{"compound": "Tc4Li3ON7", "space_group": "P63mc", "method": "r²SCANh", "total magnetic moment per atom [Bohr magnetons per atom]": 0.0}
{"compound": "Ga2Si2O7", "space_group": "C2/m", "method": "r2SCAN", "heat of formation [eV/atom]": -2.5}
{"compound": "vanadium nitride", "space_group": "R-3m", "method": "PBEsol", "density ρ [g/cm^3]": 6.46, "signed distance to the hull of all other phases (positive above) [meV per atom]": 35, "DOS at the Fermi level [per eV per atom]": 0.27, "measured": "VN (Fm-3m): density 5.97 g/cm³"}
{"compound": "Zn2Ba3O5", "space_group": "Fmm2", "method": "r2SCAN", "average volume per atom [Å³ per atom]": 18}
{"compound": "AuPrSbAs", "space_group": "P4/nmm", "method": "r2SCAN", "shear modulus [GPa]": 37, "tensile modulus [GPa]": 96}
{"compound": "NiAu4", "space_group": "R-3m", "method": "r2SCAN", "remark": "the magnetic order is undecided", "total magnetic moment per atom [Bohr magnetons per atom]": 0.2}
{"compound": "PdGeO3", "space_group": "R-3", "system": "non-spin-polarized", "method": "r2SCAN", "density ρ [g/cm^3]": 4.17, "cohesive energy [eV/atom]": 4.49}
{"compound": "ReFeNi2", "space_group": "Pmma", "method": "r2SCAN", "density ρ [g/cm^3]": 12.65, "signed distance to the hull of all other phases (positive above) [meV per atom]": 96, "cohesive energy [eV/atom]": 5.40, "DOS at the Fermi level [per eV per atom]": 0.55}
{"compound": "CoNi3Ge2", "space_group": "P21/m", "method": "r2SCAN", "maximum local magnetic moment [μ_B]": 0.69, "saturation magnetic polarisation Js [T]": 0.00, "magnitude of the spin polarization at the Fermi level [%]": 0.00, "energy by which FM order is favored over the best competing order [meV per magnetic atom]": -10}
{"compound": "Ta7Si", "space_group": "Pmmm", "method": "r2SCAN", "density ρ [g/cm^3]": 15.40, "signed distance to the hull of all other phases (positive above) [meV per atom]": 40, "cohesive energy [eV/atom]": 7.75, "DOS at the Fermi level [per eV per atom]": 0.85}
{"compound": "Cd3SnP2S2", "space_group": "P-4m2", "method": "r²SCAN+rVV10", "heat of formation [eV/atom]": -0.5}
{"compound": "Cr2Ho2O7", "space_group": "P1", "method": "r²SCAN+U", "average volume per atom [Å³ per atom]": 11}
{"compound": "NiBBi", "space_group": "P-1", "method": "r²SCAN+rVV10", "heat of formation [eV/atom]": -0.1}
{"compound": "ZnCo5Mg6", "space_group": "Imma", "method": "PBEsol", "bulk elastic modulus [GPa]": 78}
{"compound": "AlPt2Li", "space_group": "P4/mmm", "method": "the RPA on a reaction (on r²SCAN's orbitals, with some energies from r²SCAN)", "remark": "from its rivals", "energy released by reactive uptake of N2 in the random-phase approximation [eV per molecule]": 1.62}
{"compound": "Cr2Al2FeCu5O10", "space_group": "C2/m", "method": "r²SCAN+U", "bulk elastic modulus [GPa]": 174}
{"compound": "GaPtIr2Mn4", "space_group": "Imm2", "method": "r2SCAN", "density ρ [g/cm^3]": 12.72, "signed distance to the hull of all other phases (positive above) [meV per atom]": 90, "cohesive energy [eV/atom]": 4.89, "DOS at the Fermi level [per eV per atom]": 0.46}
{"compound": "Ti11BiN11", "space_group": "I4/mmm", "method": "r2SCAN", "total magnetic moment per atom [Bohr magnetons per atom]": 0.0}
{"compound": "Cs4CNCl3(011) slab", "space_group": "Aem2", "method": "r2SCAN", "surface energy σ [J m⁻²]": 0.2}
{"compound": "LaMn3AlN4", "space_group": "P-4", "method": "r2SCAN", "total magnetic moment per atom [Bohr magnetons per atom]": 0.0}
{"compound": "AlOsVHf", "space_group": "F-43m", "method": "r2SCAN", "maximum local magnetic moment [μ_B]": 2.08, "saturation magnetic polarisation Js [T]": 0.40, "magnitude of the spin polarization at the Fermi level [%]": 50, "energy by which FM order is favored over the best competing order [meV per magnetic atom]": 61}
{"compound": "AlScNiS4", "space_group": "P4122", "method": "r²SCAN+rVV10", "heat of formation [eV/atom]": -1.4}
{"compound": "TaHfN3", "space_group": "P6/mmm", "method": "r2SCAN", "heat of formation [eV/atom]": -1.4}
{"compound": "Sr2SiS4", "space_group": "P21", "method": "r²SCANh", "calculated minimum vertical gap between the valence and conduction bands [eV]": 3.98, "calculated Eg (with SOC) [eV]": 3.96, "density ρ [g/cm^3]": 3.09, "signed distance to the hull of all other phases (positive above) [meV per atom]": 43, "measured": "Sr2SiS4 (monoclinic P21/m): band gap 4.35 eV (powder, diffuse reflectance); Sr2SiS4 (monoclinic, P21/m): density 3.18 g/cm³ (direct density measurement)"}
{"compound": "Ba6Tc5O18", "space_group": "R-3m", "system": "(0001) surface", "method": "PBEsol", "surface energy σ [J m⁻²]": 0.5}
{"compound": "Sr4Ru2WO12", "space_group": "R-3", "method": "HSE06", "calculated band-gap energy [eV]": 2.6}
{"compound": "InGe2", "space_group": "C2/m", "method": "r2SCAN", "average volume per atom [Å³ per atom]": 25}
{"compound": "AuBiSe2(31-1) slab", "space_group": "C2/m", "method": "r²SCAN+rVV10", "work function φ [eV]": 4.6}
{"compound": "Sc2SrO2", "space_group": "P4/mmm", "method": "r2SCAN", "density ρ [g/cm^3]": 3.08, "cohesive energy [eV/atom]": 5.50, "DOS at the Fermi level [per eV per atom]": 0.517}
{"compound": "Cd2AuRh3Y2(113) slab", "space_group": "P-4m2", "method": "r²SCAN+rVV10", "work function φ [eV]": 3.8}
{"compound": "Cd(OH)Cl", "space_group": "P3m1", "method": "HSE06", "calculated minimum vertical gap between the valence and conduction bands [eV]": 4.21, "calculated Eg (with SOC) [eV]": 3.94}
{"compound": "GaScSb2", "space_group": "P3m1", "method": "r²SCAN+rVV10", "heat of formation [eV/atom]": -0.6}